{"formula": "trigonal NiNbTe", "sg": "P3m1", "case": "keeping the NiSbTe lattice", "xc": "HSE06", "calculated band gap [eV]": 0.0}
{"formula": "Sr2Bi2O2Te3", "sg": "C2/m", "xc": "HISS", "calculated band gap [eV]": 1.5}
{"formula": "LiInSSe", "sg": "I212121", "case": "-3% uniaxial strain along [100]", "xc": "LDA", "calculated band gap [eV]": 1.7}
{"formula": "orthorhombic ZnSn3O4", "sg": "Pmm2", "xc": "HSE06", "calculated band gap [eV]": 0.9}
{"formula": "tetragonal ordered AlP0.25As0.75", "sg": "P-4m2", "case": "(001) plane strained biaxially by +3%, remaining dimensions unchanged", "xc": "LDA", "calculated band gap [eV]": 1.3}
{"formula": "orthorhombic AlBSb2", "sg": "Pmn2_1", "xc": "M06-2X", "calculated band gap [eV]": 2.5}
{"formula": "orthorhombic InB6P7", "sg": "Imm2", "xc": "r2SCAN", "calculated band gap [eV]": 0.0}
{"formula": "cubic ordered Rb0.5Na0.5TaO3", "sg": "Fm-3m", "xc": "PBEsol", "calculated band gap [eV]": 2.1}
{"formula": "L12 Fe3Ge", "case": "(001) plane strained biaxially by +0.8%", "xc": "HSE06", "calculated band gap [eV]": 0.0}
{"formula": "cubic Ca2AgCd", "sg": "Fm-3m", "xc": "r2SCAN", "calculated band gap [eV]": 0.0}
{"formula": "tetragonal KrCl2", "sg": "P4_2/mnm", "xc": "rVV10", "calculated band gap [eV]": 2.5}
{"formula": "trigonal CuPd", "sg": "P3m1", "case": "keeping the RhPd lattice", "xc": "HSE06", "calculated band gap [eV]": 0.0, "experiment": "unstrained CuPd (Pm-3m): band gap 0 eV (metallic, no gap)"}